With DFT-PBEsol, we obtain for In2SMoO8 (Cmmm) a directionally averaged hole effective mass (harmonic mean) of 0.375 m_e, a G_VRH of 79.79 GPa, an aggregate Young's modulus Y (VRH) of 205.3 GPa, a Poisson's ratio νH in the Hill approximation of 0.286 and a longitudinal sound speed in the polycrystalline material of 6.635 km s⁻¹.
Calculations on SnTaGe2 (Pmc21) with DFT (r2SCAN) yield a near-Fermi-level density of states (DOS, window half-width ≈ 0.2 eV) of 0.433 states/eV per atom.
With rVV10, we obtain for Sn2Mo2SSe7 (P3m1) an E_form of -0.2 eV atom⁻¹.
With rMS-RPBEl, we obtain for TaZnGaAl (I-4m2) a mean atomic volume of 16 Å3/atom.
With DFT (LDA), we obtain for gamma-GaSe (R3m) (+2% [1-100] uniaxial strain) an E_strained − E_unstrained of 2.506 meV/atom and a uniaxial stress (tension positive) of 1.775 GPa.
With DFT-PBEsol, we obtain for Zr2TiNb6 (Fmmm) (at 9 GPa) a wavenumber of the lowest-lying optical phonon at the Brillouin zone centre (negative if imaginary) of 98.68 cm-1.
With DFT-PBEsol, we obtain for CsLi2Sb (R-3m) an E_form of -0.6 eV atom⁻¹.
With DFT (r2SCAN), we obtain for monoclinic BaBiO3 (C2/m) (-1% biaxial strain in the (001) plane) a calculated minimum direct energy gap of 1.275 eV.
Calculations on YGaCO (R-3m) (-1.5% [1-100] uniaxial strain) with DD-r²SCANH yield a calculated minimum direct energy gap of 2.738 eV.
Calculations on ThNCl (R-3m) with DD-RSH-CAM yield a calculated electronic band gap of 3.8 eV. As measured, ThNCl (P4/nmm) has a band gap of 3.79 eV (UV-vis diffuse reflectance).
Calculations on Hg7SeTe6 (R3m) with DFT (r2SCAN) yield a mean atomic volume of 35 Å3/atom.
Calculations on Cd2Zn3S3Se2 (Imm2) ((010) in-plane biaxial strain of +3%) with DFT (r2SCAN) yield a calculated electronic band gap of 1.4 eV.